First-principles data

formula; symmetry; case; measured; theory; remark; result
Ag2MnGeS4; I-4, #82; -; -; GGA-PBEsol; -; "calculated largest E_g near the Fermi energy 0.855 eV; calculated energy gap between occupied and unoccupied states 0.855 eV"
AgCu2BiF8; I422, #97; -; -; HISS; doubtful; calculated largest E_g near the Fermi energy 4.745 eV
Zn4SSe3; I-42m; neutral Se vacancy (site 2 of 2), 32-atom cell; -; DD-r2SCANH; -; "calculated largest E_g near the Fermi energy 2.786 eV; calculated energy gap between occupied and unoccupied states 2.786 eV"
Ca2CdAs2; Cmc2_1, #36; V_As (q = 0) (6-fold site), periodic cell with 30 atoms; undoped Ca2CdAs2 (Cmc21): band gap 1.0 eV (UV/vis absorption); r2SCAN+D3(BJ); -; "calculated largest E_g near the Fermi energy 0.961 eV; calculated energy gap between occupied and unoccupied states 0.000 eV"
WMo3Se6Te2; P-6m2, #187; -; -; r2SCAN+D3(BJ); -; "calculated largest E_g near the Fermi energy 0.620 eV; calculated energy gap between occupied and unoccupied states 0.620 eV"
2H-WSe2; P63/mmc; -; band gap 1.3 eV (2H, time-resolved ARPES); DSH; -; "calculated largest E_g near the Fermi energy 1.707 eV; calculated energy gap between occupied and unoccupied states 1.707 eV"
NbVO5; Pnma, #62; -; -; PBEsol0; -; "calculated largest E_g near the Fermi energy 4.102 eV; calculated energy gap between occupied and unoccupied states 4.102 eV"
BaSrSe2O6; R-3, #148; -; -; r2SCAN+rVV10; -; "calculated largest E_g near the Fermi energy 4.681 eV; calculated energy gap between occupied and unoccupied states 4.681 eV"